{"compound": "Cs₂RbNbOF₅", "space_group": "I4mm, #107", "method": "DFT (r2SCAN)", "lattice constant a [Å]": 6.671, "lattice constant c [Å]": 9.351, "density [g/cm³]": 4.430, "mean distance to the nearest neighbour [Å]": 2.310, "shortest distance from O to its first shell of neighbours [Å]": 1.781, "longest distance from O to its first shell of neighbours [Å]": 1.781}
{"compound": "W₃Si₂", "space_group": "P4/mbm, #127", "system": "-1% equibiaxial strain in (001)", "method": "DFT (r2SCAN)", "lattice constant a [Å]": 6.498, "lattice constant c [Å]": 3.354, "density [g/cm³]": 14.25, "mean distance to the nearest neighbour [Å]": 2.494, "shortest distance from W to its first shell of neighbours [Å]": 2.525, "longest distance from W to its first shell of neighbours [Å]": 2.551}
{"compound": "SnPt2O6", "space_group": "C2/m", "method": "HSE06+D3", "lattice constant a [Å]": 12.52, "lattice constant b [Å]": 3.131, "lattice constant c [Å]": 5.657, "density [g/cm³]": 9.082, "mean distance to the nearest neighbour [Å]": 2.018, "β of the conventional cell [°]": 94.21}
{"compound": "NaBa₂O₆Br", "space_group": "Fm3̄m, #225", "method": "DFT-PBEsol", "lattice constant a [Å]": 8.152, "density [g/cm³]": 5.806, "mean distance to the nearest neighbour [Å]": 2.068}
{"compound": "TaMoAsP", "space_group": "Imm2", "system": "+1.5% uniaxial strain along [100]", "method": "DFT (r2SCAN)", "lattice constant a [Å]": 3.359, "lattice constant b [Å]": 3.360, "lattice constant c [Å]": 11.35, "density [g/cm³]": 9.925, "mean distance to the nearest neighbour [Å]": 2.515, "shortest distance from Ta to its first shell of neighbours [Å]": 2.532}
{"compound": "Mg2Pd5Ag3Au2", "space_group": "Cm", "method": "DFT (r2SCAN)", "lattice constant a [Å]": 12.00, "lattice constant b [Å]": 4.052, "lattice constant c [Å]": 8.892, "density [g/cm³]": 11.15, "mean distance to the nearest neighbour [Å]": 2.783, "β of the conventional cell [°]": 116.6}
{"compound": "Rb₂PbHfSe₄", "space_group": "P1̄, #2", "system": "P2/m ordering", "method": "DFT (r2SCAN)", "lattice constant a [Å]": 4.129, "lattice constant b [Å]": 7.510, "lattice constant c [Å]": 8.183, "density [g/cm³]": 5.942, "mean distance to the nearest neighbour [Å]": 2.926}
{"compound": "Mg5Zr4", "space_group": "I4/mmm", "system": "+2% biaxial strain in the (110) plane", "method": "DFT (r2SCAN)", "lattice constant a [Å]": 9.809, "lattice constant c [Å]": 4.340, "density [g/cm³]": 3.872, "mean distance to the nearest neighbour [Å]": 3.107, "shortest distance from Zr to its first shell of neighbours [Å]": 3.083, "longest distance from Zr to its first shell of neighbours [Å]": 3.331}
{"compound": "RbUO₃Cl", "space_group": "P2₁/m, #11", "system": "+1% [100] uniaxial strain", "experiment": "RbUO3Cl (P21/m): a = 7.36, b = 4.113, c = 8.556 Å (single crystal, 296 K, single-crystal X-ray diffraction, on the paper's own axes)", "method": "DFT (r2SCAN)", "lattice constant a [Å]": 7.476, "lattice constant b [Å]": 4.114, "lattice constant c [Å]": 8.604, "density [g/cm³]": 5.279, "mean distance to the nearest neighbour [Å]": 2.251, "shortest distance from Rb to its first shell of neighbours [Å]": 2.871}
{"compound": "Cd₃SSe₂", "space_group": "P3m1, #156", "method": "DFT (r2SCAN)", "lattice constant a [Å]": 4.284, "lattice constant c [Å]": 20.95, "density [g/cm³]": 5.260, "mean distance to the nearest neighbour [Å]": 2.607}
{"compound": "Pt4Se7Te", "space_group": "P3m1", "method": "r2SCAN+D3(BJ)", "lattice constant a [Å]": 3.774, "lattice constant c [Å]": 20.72, "density [g/cm³]": 9.491, "mean distance to the nearest neighbour [Å]": 2.536}
{"compound": "SnPb₅Se₅Te", "space_group": "P2/m, #10", "system": "at a pressure of 3 GPa", "method": "DFT (r2SCAN)", "lattice constant a [Å]": 7.471, "lattice constant b [Å]": 4.315, "lattice constant c [Å]": 10.57, "density [g/cm³]": 8.170, "mean distance to the nearest neighbour [Å]": 3.018, "mean distance from the Pb site to its 6 nearest neighbours [Å]": 3.067}
{"compound": "Ca₂In", "space_group": "Pnma, #62", "system": "-1% equibiaxial strain in (001)", "experiment": "Ca2In (Pnma): a = 7.275, b = 5.371, c = 9.99 Å (diffraction, on the paper's own axes)", "method": "DFT (r2SCAN)", "lattice constant a [Å]": 7.179, "lattice constant b [Å]": 5.316, "lattice constant c [Å]": 9.992, "density [g/cm³]": 3.396, "mean distance to the nearest neighbour [Å]": 3.275, "shortest distance from Ca to its first shell of neighbours [Å]": 3.231}
{"compound": "NbPt2SSe5", "space_group": "P3m1", "system": "at 1 GPa", "method": "r2SCAN+D3(BJ)", "lattice constant a [Å]": 3.610, "lattice constant c [Å]": 16.61, "density [g/cm³]": 8.062, "mean distance to the nearest neighbour [Å]": 2.513, "shortest distance from S to its first shell of neighbours [Å]": 2.410, "longest distance from S to its first shell of neighbours [Å]": 2.410}
{"compound": "VGaF₃", "space_group": "Pm3̄m, #221", "method": "hybrid DFT (HSE06)", "lattice constant a [Å]": 4.146, "density [g/cm³]": 4.141, "mean distance to the nearest neighbour [Å]": 2.245, "shortest distance from F to its first shell of neighbours [Å]": 2.073, "longest distance from F to its first shell of neighbours [Å]": 2.073}
{"compound": "C₂H₆Cl₅SeTa", "space_group": "Cmc2₁, #36", "method": "HSE06+D3", "lattice constant a [Å]": 8.177, "lattice constant b [Å]": 12.12, "lattice constant c [Å]": 10.94, "density [g/cm³]": 2.864, "mean distance to the nearest neighbour [Å]": 1.633, "shortest distance from Cl to its first shell of neighbours [Å]": 2.288}